With DD-r²SCANH, we obtain for zinc-blende BN a computed band gap E_g of 6.70 eV. Experimentally, it has a band gap of 6.4 eV (zincblende, 300 K). Calculations on the V-W compound VW (space group Pm3̄m, cubic) with r2SCAN yield a computed band gap E_g of 0.00 eV. Calculations on Cd4BeSe5 (space group I-4) with HSE06 yield a computed band gap E_g of 1.92 eV. With r2SCAN, we obtain for YAuSb (yttrium gold antimonide) (space group P6₃/mmc, hexagonal) a computed band gap E_g of 0.00 eV. With DD-r²SCANH with spin-orbit coupling, we obtain for LaCuTe₂ (lanthanum copper telluride) (space group R3̄m, rhombohedral) a computed band gap E_g of 2.38 eV. Calculations on ordered Hg₀.₂₅Cd₀.₇₅Te (space group P4̄3m, cubic) with HSE06 with spin-orbit coupling yield a computed band gap E_g of 0.82 eV. When Hg0.25Cd0.75Te (alloy, F-43m) is measured, the optical gap is 1.03 eV (film, electrodeposited, annealed at 300 C, optical absorption). Calculations on AuIn₅Se₄S₄ (space group Cmm2, orthorhombic) with DD-r²SCANH with spin-orbit coupling yield a computed band gap E_g of 1.34 eV. With HSE06+D3, we obtain for SeF₄ (space group P2₁2₁2₁, orthorhombic) a computed band gap E_g of 6.15 eV. With r2SCAN, we obtain for the Zr-Ni-Ga compound Zr₆NiGa₂ (space group P6̄2m, hexagonal) a computed band gap E_g of 0.00 eV. With PBE0, we obtain for SrCu₂O₂ (strontium copper oxide) (space group I4₁/amd, tetragonal) a computed band gap E_g of 3.91 eV. In experiments on SrCu2O2 (I41/amd), the band gap is 3.3 eV. Calculations on Mg3HgTe4 (space group P-43m) with DD-r²SCANH with spin-orbit coupling yield a computed band gap E_g of 2.10 eV. With HSE06, we obtain for B-type Ho₂O₃ (remark: 4f levels left out) a computed band gap E_g of 5.63 eV. Experimentally, Ho2O3 (Ia-3) has a band gap of 5.3 eV. Calculations on SrGa₂As₂ (strontium gallium arsenide) (space group P2/m, monoclinic) with an optimally tuned hybrid with spin-orbit coupling yield a computed band gap E_g of 0.81 eV. With HSE06, we obtain for HgSb₂ (mercury antimonide) (space group I4₁22, tetragonal) a computed band gap E_g of 0.00 eV. Calculations on HAsO₃ (space group P2₁/c, monoclinic) with HSE06 yield a computed band gap E_g of 5.99 eV. Calculations on InSbSe (space group Pm, monoclinic) with r²SCAN+rVV10 yield a computed band gap E_g of 1.06 eV.